When GaAl4P5 [I-4] (+0.5% biaxial strain in the (110) plane) is calculated with PET-MAD-S 1.6 (machine-learned potential), the E_strained − E_unstrained is 0.444 meV/atom and the average in-plane stress (tensile positive) is 0.715 GPa.

When TiIrRhSn [I-4m2, #119] is calculated with HISS, the computed Eg is 0.00 eV.

Measurements on LaGe (Pnma) find a band gap of 0 eV (a metal, no gap). We ran PBEsol on LaGe [Pnma] and found that its computed Eg is 0.00 eV.

We ran WC on CaAl2Ge2 [P-3m1, #164] (lattice fixed to that of YAl2Ge2) and found that its computed Eg is 0.00 eV.

We ran r2SCAN on Be2CdHgSe4 [I-4, #82] and found that its electron effective mass is 0.17 mₑ.

When CsRbV2As4 [F-43m] is calculated with HSE06, the DOS within ~0.2 eV of EF is 0.431 states/eV per atom.

We ran SevenNet-0 (machine-learned potential) on Ba2InAsO6 [Fm-3m, #225] and found that its B0 is 129 GPa.

When B2NP [Pmc21, #26] is calculated with RPA@r²SCAN, the ΔHf is -0.43 eV/atom.

Experimentally, PbSe (Fm-3m) has a volume of 28.45 Å³/atom (120 K, diffraction). When rocksalt PbSe is calculated with PET-OMAD-S (machine-learned potential), the average volume per atom is 28.4 Å3/atom.

When PtAg3 [Pm-3m, #221] (4 GPa) is calculated with SevenNet-l3i5 (machine-learned potential), the lowest zone-centre optic mode frequency (negative when imaginary) is 118.6 cm⁻¹.

When Ba2TiMnO6 [Fm-3m, #225] is calculated with HISS (remark: not the ground state), the Voigt-Reuss-Hill Poisson ratio ν_VRH is 0.227, the isotropic aggregate VP is 7.551 km s⁻¹, the vt (polycrystal) is 4.486 km s⁻¹ and the θD from the mean sound velocity is 646.3 K.

When Pd2P [Fm-3m, #225] is calculated with PBEsol, the lowest zone-centre optic mode frequency (negative when imaginary) is 166.0 cm⁻¹, the electron-phonon mass enhancement parameter λ is 0.789 and the electronic MFP λe (T = 300 K) is 4.554 nm.

When TaRu2In [Fm-3m] is calculated with r2SCAN, the ΔHf is -0.43 eV/atom.

When Ti2Al3Ag3 [Pm, #6] is calculated with r2SCAN (remark: doubtful: the cell and its end members may not have kept one structure), the excess enthalpy over a mechanical mixture of P63/mmc TiAg3 and P63/mmc TiAl3 is -54.31 meV/atom.

We ran PBEsol on Lu2SiSe [R-3m, #166] and found that its ΔHf is -1.24 eV/atom.

In experiments on LiO (P63/mmc) at ambient pressure, the highest zone-centre phonon is 790 cm⁻¹ (powder, Raman). When LiO [P-62m, #189] (6 GPa) is calculated with PBEsol (remark: without LO-TO splitting), the highest phonon wavenumber at q = 0 (without LO–TO splitting) is 934 cm⁻¹.

When PtNi5 [P-6m2] (on the lattice of CoNi5) is calculated with PBEsol (remark: without LO-TO splitting), the highest phonon wavenumber at q = 0 (without LO–TO splitting) is 352 cm⁻¹.

We ran PET-OMat-S (machine-learned potential) on MgCd3Zn2Se6 [P3m1] (+1.6% biaxial strain in the (11-20) plane) and found that its E_strained − E_unstrained is 3.303 meV/atom and its average in-plane stress (tensile positive) is 1.210 GPa.

When CaZr2Ag2 [I4/mmm, #139] is calculated with PBEsol, the DOS within ~0.2 eV of EF is 1.057 states/eV per atom, the ħω_p (directional average) is 3.942 eV, the free-carrier plasma energy in the ab plane is 4.258 eV, the bare c-axis plasma frequency ωp,c is 3.221 eV, the direction-averaged ρλ is 12.57 10⁻¹⁶ Ω m² and the in-plane ρλ product is 11.44 10⁻¹⁶ Ω m².

We ran mBEEF on HfSnO4 [I-4m2, #119] and found that its average volume per atom is 13.8 Å3/atom.

When InAl3P3As [Amm2, #38] (1 GPa) is calculated with r2SCAN, the longest As–X distance (X = first-shell neighbor) is 2.543 Å and the volume change is -1.198 %.

We ran PET-OMAD-S (machine-learned potential) on CdSiN2 [I-42d, #122] (-1.5% (001) biaxial strain) and found that its E_strained − E_unstrained is 3.503 meV/atom and its average in-plane stress (tensile positive) is -3.218 GPa.

We ran PBEsol on Mg7In [P-6m2, #187] and found that its average volume per atom is 22.4 Å3/atom.

When V2Al3 [C2/m, #12] (uniaxially strained by +2% along [001], zero transverse strain) is calculated with HSE06 (remark: without LO-TO splitting), the highest phonon wavenumber at q = 0 (without LO–TO splitting) is 366 cm⁻¹.

When hexagonal Co3N is calculated with PBEsol (remark: without LO-TO splitting), the highest phonon wavenumber at q = 0 (without LO–TO splitting) is 592 cm⁻¹.

When BaSrZr2O6 [Imm2, #44] is calculated with HSE06+BSE, the lowest direct exciton binding energy is 0.519 eV and the index of refraction n at a wavelength of 589 nm accounting for electron-hole attraction is 2.212.

When TiMoPd [P4/nmm, #129] (lattice fixed to that of VMoPd) is calculated with PBEsol, the lowest zone-centre optic mode frequency (negative when imaginary) is 105.5 cm⁻¹.

We ran SCAN+rVV10 on Ti3Mo [P4/nmm] (remark: doubtful) and found that its DOS within ~0.2 eV of EF is 1.746 states/eV per atom.

We ran r2SCAN on Zn2Ge2P3Sb [C2] and found that its ΔHf is -0.19 eV/atom.

We ran MACE-MPA-0 (machine-learned potential) on Pb2AlTaO6 [R-3, #148] and found that its lowest zone-centre optic mode frequency (negative when imaginary) is 20.26 cm⁻¹.

When AgGaS2 (I-42d) is measured, the band gap is 2.73 eV. We ran HSE06 on AgGaS2 [P3m1] and found that its computed Eg is 1.80 eV.

We ran HSE06 on CsZnGaF6 [P312] and found that its computed Eg is 7.40 eV.